When monoclinic AgF5GaLi [C2/c, #15] is calculated with r2SCAN meta-GGA, the V/N is 12.6 Å3/atom. We ran r2SCAN meta-GGA on hexagonal AuN2Ti4Zn [P-6m2, #187] and found that its V/N is 13.2 Å3/atom. When trigonal Ba3S9U2V [P-3m1, #164] is calculated with r²SCAN+rVV10, the V/N is 25.5 Å3/atom. When orthorhombic Au6Cu5Ga [Immm, #71] is calculated with r2SCAN meta-GGA, the V/N is 14.8 Å3/atom. When orthorhombic Ba2MgS5Th [Cmc21, #36] is calculated with r²SCAN+rVV10, the V/N is 26.8 Å3/atom. We ran r2SCAN meta-GGA on tetragonal AgAuBa2Mg [P4/nmm, #129] and found that its V/N is 34.8 Å3/atom. We ran r²SCAN+U on monoclinic Ca2Cs3O6Pu [C2/m, #12] and found that its V/N is 18.6 Å3/atom. We ran r2SCAN meta-GGA on monoclinic K3O12S3Yb [Cc, #9] and found that its V/N is 15.2 Å3/atom. Experimentally, it has a volume of 14.90 Å³/atom (diffraction). When rhombohedral AgBTi [R3m, #160] is calculated with r2SCAN meta-GGA, the V/N is 13.1 Å3/atom. We ran r²SCAN+rVV10 on monoclinic C2H3N5O2 [P21/c, #14] and found that its V/N is 9.9 Å3/atom. In experiments on it, the volume is 10.71 Å³/atom (200 K, diffraction). When tetragonal CoRhZr6 [I4/mmm, #139] is calculated with r2SCAN meta-GGA, the V/N is 20.1 Å3/atom. We ran r²SCAN+rVV10 on orthorhombic Ba2IrSr [Cmcm, #63] and found that its V/N is 39.2 Å3/atom.